First-principles data

CaCd2P2 (P-3m1, #164), under uniaxial strain of +1.6% in the [11-20] direction, other dimensions fixed; PBEsol; calculated E_g 0.80 eV [experiment: unstrained CaCd2P2 (P-3m1): band gap 1.58 eV (powder, photoluminescence)]
alpha-Li3AlH6, uniaxial [0001] strain of +3%; PBEsol; softest optical mode frequency at q = 0 (negative if unstable) 184.9 cm^-1; mean high-frequency relative permittivity 3.965; orientationally averaged refractive index in the long-wavelength limit 1.991; refractive index difference n_e − n_o -0.033
ZnHgSeTe (Pmm2, #25), +3% (001) biaxial strain; LDA; strain energy per atom 8.228 meV/atom; average in-plane stress (tensile positive) 1.560 GPa
ScInN2 (P3m1, #156), +1.2% (0001) biaxial strain; HSE06; calculated E_g 2.31 eV
M'-YTaO4 (P2/c), +0.8% biaxial strain in the (001) plane; PBEsol; strain energy per atom 1.388 meV/atom; average in-plane stress (tensile positive) 2.069 GPa
ScFeRh (Imma), +3% biaxial strain in the (001) plane; PBE; calculated E_g 0.00 eV
CaAl2ZrO6 (R32, #155); SevenNet-0 (machine-learned potential) (remark: without LO-TO splitting); maximum zone-center phonon frequency (no LO-TO splitting) 773 cm^-1
CdZnS2 (P3m1, #156); r²SCAN+rVV10 (remark: without LO-TO splitting); maximum zone-center phonon frequency (no LO-TO splitting) 332 cm^-1